Calculations on a neutral Cl vacancy (6-fold site) in CsCl2 in I4/mmm (30-atom cell, Cl-rich) with DFT-r2SCAN yield a formation energy of 1.07 eV.

With OFR2, we obtain for In2Te in #164 (remark: doubtful) a density of states within about 0.4 eV of the Fermi level of 0.280 states/eV per atom.

With DFT-PBEsol, we obtain for the (001) facet of monoclinic cobalt metagermanate (4.9-Å-thick slab) a largest spin moment on one atom of 2.448 μB.

With DFT-PBEsol, we obtain for GePt4Sc2Si in #38 a volume of 16.0 Å³/atom.

Calculations on the (0001) surface of Mn3Ni in P63/mmc (7.8 Å film) with DFT-PBEsol yield a surface energy of 3.14 J/m2.

With DFT-PBEsol, we obtain for ordered ZnS0.1Te0.9 in #1 a calculated widest gap near the Fermi level of 0.785 eV and a calculated gap between filled and empty levels of 0.785 eV.

With HISS, we obtain for the (100) facet of η-uranyl oxide (13.0-Å-thick slab) a calculated smallest direct gap of 4.660 eV. Experiment gives bulk UO3 (P21) a band gap of 2.17 eV (experimental value quoted from Idriss).

Calculations on VW2CN2 in P3m1 with DFT-r2SCAN yield a lattice constant a of 2.859 Å and a lattice constant c of 8.337 Å.

With DFT-HSE06, we obtain for Zr3N2 in Immm a calculated band gap of 0.00 eV.

With DFT-r2SCAN, we obtain for the (110) surface of Sc2PdAg in Fm-3m (7.0 Å film) a surface energy of 1.23 J/m2.

With BEEF-vdW, we obtain for S substituting for O (next to 1 Ti) in K2Ti2O5 in C2/m (1 in 20) (remark: doubtful: it includes the strain energy of another functional's geometry) a substitution energy of 2.51 eV.

With DFT-r2SCAN, we obtain for a neutral Zn-on-Co antisite (next to 6 Co, 5 Si and 2 Zn) in Co4Si3Zn in #146 (32-atom simulation cell, with respect to the elemental phases) (remark: doubtful) a formation energy of 1.24 eV.

Calculations on the (100) facet of PSU in #129 (7.4-Å-thick slab) with DFT-PBEsol yield a work function of 3.99 eV.

Calculations on the (11-20) facet of Fe2LaSi in #166 (6.1-Å-thick slab) with optPBE-vdW (remark: doubtful) yield a work function of 3.81 eV.

Calculations on Cd substituting for V in D022 VAl3 in I4/mmm (1 in 9) with N12 (remark: doubtful: it includes the strain energy of another functional's geometry) yield a substitution energy of 3.09 eV.

With r2SCAN+D3(BJ), we obtain for N substituting for O in yttrium oxide chloride in #166 (on 1 of 8 sublattice sites) a calculated widest gap near the Fermi level of 2.880 eV and a calculated gap between filled and empty levels of 1.360 eV.

Calculations on LaSn6V6 in #191 with DFT-HSE06 yield a density of states within about 0.4 eV of the Fermi level of 0.378 states/eV per atom.

With rev-vdW-DF2, we obtain for the (100) facet of GeIn2Pd5 in #55 (5.6-Å-thick slab) (remark: doubtful: it includes the strain energy of another functional's geometry) a surface energy of 1.18 J/m2.

With PBEsol+DMFT, we obtain for VPt3SSe7 in Pm a largest lasting moment of a d shell in the paramagnet of 1.744 μB and a largest instantaneous moment of a d shell of 2.316 μB.

With DFT-HSE06, we obtain for scandium sesquisulfide in #15 a calculated smallest direct gap of 2.106 eV. In experiments on Sc2S3 (Fddd), the band gap is 2.8 eV.

Calculations on a neutral Ga-site vacancy (site 1 of 3) in AlGa2N3 in #115 (48-atom simulation cell, with respect to the elemental phases) with PET-OMat-S (machine-learned potential) (remark: doubtful: the cell, or its vacuum, may be too small for this result) yield a formation energy of 6.45 eV.

Calculations on SnTa2W in #40 with MACE-MPA-0 (machine-learned potential) yield a shear modulus (Hill average) of 76.55 GPa, a Young's modulus (Hill average) of 207.2 GPa, a highest zone-centre vibration of the computed cell of 164.5 cm⁻¹, an energy of mixing from W3Sn and Ta3Sn in the Pm-3n structure of -65.46 meV/atom, a Poisson's ratio (Hill average) of 0.353 and a longitudinal speed of sound in a polycrystal of 4.680 km/s.

Calculations on the (11-20) facet of iridium(III) fluoride in #167 (7.4-Å-thick slab) with r2SCAN+SOC yield a calculated band gap of 0.41 eV.

With DFT-r2SCAN, we obtain for Cr5Ge3C in P63/mcm a density of states within about 0.4 eV of the Fermi level of 0.589 states/eV per atom, a spin polarisation near the Fermi level of 20.88 % and a largest spin moment on one atom of 2.307 μB.